Computed values

Within r2SCAN, Cu7IrAl8O16 in C2/m (close pair) (remark: doubtful) is found to have a total spin magnetic moment of the cell of 2 μB and a largest single-site spin moment (m_max) of 0.644 μB.

Within r2SCAN, the (001) facet of ZrPtGa2 in Pnma (9.8 Å thick film) is found to have a surface energy of 1.9 J m⁻².

The (110) facet of Zr4Zn3Al in P4/mmm (8.6 Å thick film) was studied in r2SCAN+SOC, where its work function φ equals 3.8 eV.

Within HSE06, the (10-10) facet of Ca2Ag in P-62m (14.1 Å thick film) (remark: doubtful) is found to have a near-Fermi-level density of states (DOS, window half-width ≈ 0.2 eV) of 0.656 states/eV per atom.

Within r2SCAN, a neutral Zn antisite on the Cd site (next to 3 S and 1 Te) in Cd2Zn2S3Te in Pm (periodic cell with 32 atoms) is found to have an average outward breathing displacement of the defect's nearest neighbours of -0.162 Å and a greatest distance moved by any host atom of 0.167 Å.

Within r2SCAN, a neutral Zr-site vacancy in Zr6CN2 in P-31m (periodic cell with 27 atoms) is found to have an average outward breathing displacement of the defect's nearest neighbours of 0.141 Å and a greatest distance moved by any host atom of 0.164 Å.

A neutral Al antisite on the Ti site in Mg2Ti3AlS8 in R-3m (periodic cell with 28 atoms) was studied in HSE06, where its near-Fermi-level density of states (DOS, window half-width ≈ 0.4 eV) equals 0.002 states/eV per atom, its total spin magnetic moment of the cell equals 5 μB and its largest single-site spin moment (m_max) equals 0.863 μB.

When undoped BiTaO4 (P-1) is measured, the band gap is 3.06 eV (powder, UV-vis diffuse reflectance). Pd substituting for Ta (site 1 of 2) in BiTaO4 in P-1 (1 in 4) was studied in r2SCAN, where its calculated largest energy gap near the Fermi level equals 1.250 eV and its calculated E_gap (HOMO-LUMO) equals 0.212 eV.

Within r2SCAN, PdZn5 in Amm2 is found to have a bulk modulus B of 118 GPa.

Within HSE06, the (100) facet of WSi in P4/nmm (11.0 Å thick film) is found to have a work function φ of 4.3 eV.

The (100) facet of Rb2CuAuCl2Br4 in I4/mmm (14.8 Å thick film) was studied in PBEsol, where its surface energy equals 0.1 J m⁻².

A substitutional Cd impurity at the Ti site in B2 TiRu in Pm-3m (substitution level 1/16) was studied in r2SCAN+SOC, where its substitution energy E_sub equals 2.2 eV.